Simulation summary

Formula; Space group; Case; Method; Remark; Result; experiment
cesium barium magnesium hydride (Cs2BaMgH6); No. 225; -; a fit to the RPA's screening (on r²SCAN's bands); -; screening parameter μ 1.17 Å⁻¹; -
ordered Ge0.25Si0.75; No. 115; -; HSE06 with spin-orbit coupling; -; calculated band gap 0.88 eV; -
LiMgMnIn12Ga2As16; No. 42; (131) face; r²SCAN+rVV10; -; surface formation energy 0.84 J/m2; -
Tutton salt K2Zn(SeO4)2·6H2O; -; -; hybrid DFT (HSE06); -; E_f -1.15 eV per atom; -
titanium niobium carbide (Ti3NbC4); No. 65; (010) face; DFT (r2SCAN); -; surface formation energy 1.68 J/m2; -
Rb32AcTi7O31F; P1; (010) surface; DFT (r2SCAN); -; surface formation energy 0.43 J/m2; -
Mg4ON2; No. 227; -; r²SCAN+rVV10; -; K0 117 GPa; -
W2Te2SeS; No. 4; -; r²SCAN+rVV10; -; "ρ_calc 8.75 g/cm^3; decomposition energy (negative if stable) 22 meV per atom; cohesive energy per atom 5.01 eV per atom; density of states at the Fermi level 0.28 per eV per atom"; -
Mg2P2Se6; No. 148; -; r²SCAN+rVV10; -; V/N 23.9 A^3/atom; volume 23.91 Å³/atom (diffraction)
platinum titanium molybdenum nitride (Pt2Ti3Mo2N4); No. 164; -; DFT (r2SCAN); -; calculated band gap 0.00 eV; -
Zn7MnV16O48; C2/m; -; DFT (r2SCAN); -; E_f -2.35 eV per atom; -
strontium nickel cobalt oxide (SrNi5Co2O14); No. 2; -; r²SCAN+U; -; V/N 12.6 A^3/atom; -
calcium tin sulfide (Ca3SnS4); No. 221; (100) face; DFT (r2SCAN); -; surface formation energy 0.42 J/m2; -
α-Ti; P63/mmc; (10-12) surface; DFT (r2SCAN); -; WF 3.50 eV; Ti (P63/mmc): work function 4.33 eV (clean surface in vacuum)
Sc7O6N2; No. 225; -; DFT (r2SCAN); -; "γ (most stable face and termination) 1.17 J/m2; work function Φ for the most stable facet and termination 1.72 eV"; -
Cr2GeO5; No. 15; (10-1) face; DFT (r2SCAN); may be polar; surface formation energy 1.58 J/m2; -
zirconium tungsten nitride (Zr15WN16); No. 164; -; DFT (r2SCAN); -; "ρ_calc 7.72 g/cm^3; cohesive energy per atom 7.12 eV per atom; density of states at the Fermi level 0.21 per eV per atom"; -
Ga(OH)F2; No. 62; (012) face; DFT (r2SCAN); -; surface formation energy 0.82 J/m2; -
(NH4)2ThW6(S2)6S2Cl14; No. 148; -; HSE06+D3; -; E_f -0.84 eV per atom; -
Cd2ScIn5O10F2; No. 24; -; hybrid DFT (HSE06); -; "calculated smallest direct gap 2.56 eV; calculated electronic band gap Eg with SOC included 2.56 eV"; -
mercury scandium hafnium nitride (HgSc2Hf2N3); No. 194; -; DFT-LDA; -; V/N 13.3 A^3/atom; -
cobalt aluminum oxide (CoAl3O6); No. 146; ion: Cu, by: interstitial, directions: 1; a search for hops corrected in HSE06 (with a learned potential, which alone relaxed some or all structures); -; HSE06-calculated migration energy Em of Cu_i along the easiest route 1.87 eV; -
tantalum tungsten antimonide (TaW4Sb); No. 139; -; DFT (r2SCAN); -; V/N 19.3 A^3/atom; -
lutetium magnesium oxide (Lu2MgO4); No. 227; -; hybrid DFT (HSE06); -; calculated band gap 5.44 eV; -
BaThSiO5; No. 14; -; DFT (r2SCAN); -; V/N 15.6 A^3/atom; -
iron aluminum telluride (Fe6AlTe3); No. 63; -; DFT (r2SCAN); -; E_f 0.10 eV per atom; -
manganese titanium nitride (Mn3TiN4); No. 123; -; DFT (r2SCAN); -; E_f -0.91 eV per atom; -
calcium scandium selenide (CaSc2Se4); No. 166; -; HSE06+D3; -; "calculated smallest direct gap 2.98 eV; calculated electronic band gap Eg with SOC included 1.95 eV; ρ_calc 4.53 g/cm^3; decomposition energy (negative if stable) 75 meV per atom"; -
copper aluminum tin arsenide (CuAlSn2As4); No. 121; (110) face; DFT (r2SCAN); -; surface formation energy 0.80 J/m2; -
barium niobium oxide (Ba4Nb9O16); No. 139; (001) face; DFT (r2SCAN); -; WF 1.13 eV; -
CdCN2; No. 166; -; hybrid DFT (HSE06); -; net magnetization 0.00 Bohr magnetons per atom; -
Cs2HfTa3O9F3; No. 198; -; DFT (r2SCAN); -; K0 92 GPa; -